Computed values

YLuSi2O7 (C2), -0.8% biaxial strain in the (001) plane | SCAN | calculated band gap: 5.26 eV
GeSiO4 (F-43m) | MS2 | calculated band gap: 4.37 eV
stannite CZTSe, -1.6% strain applied along the [100] axis | DFT (LDA) | calculated band gap: 0.00 eV; vs observed: unstrained Cu2ZnSnSe4 (I-4): band gap 1.0 eV
TiSi2C3 (P3m1, No. 156) | AM05 | calculated band gap: 0.88 eV
K2TaNbO6 (Pm, No. 6) | DFT-PBE | calculated band gap: 1.97 eV; vs observed: KTa0.5Nb0.5O3 (alloy): band gap 3.6 eV
L10 AuCu (P4/mmm, No. 123), at 6 GPa | DFT (LDA) | calculated band gap: 0.00 eV
Bi2Sb2Se3STe2 (R3m, No. 160) | DFT (LDA) | calculated band gap: 0.34 eV
ScZnInO4 (R3m, No. 160), +1.5% biaxial strain parallel to (0001) | DFT-PBE | calculated band gap: 1.85 eV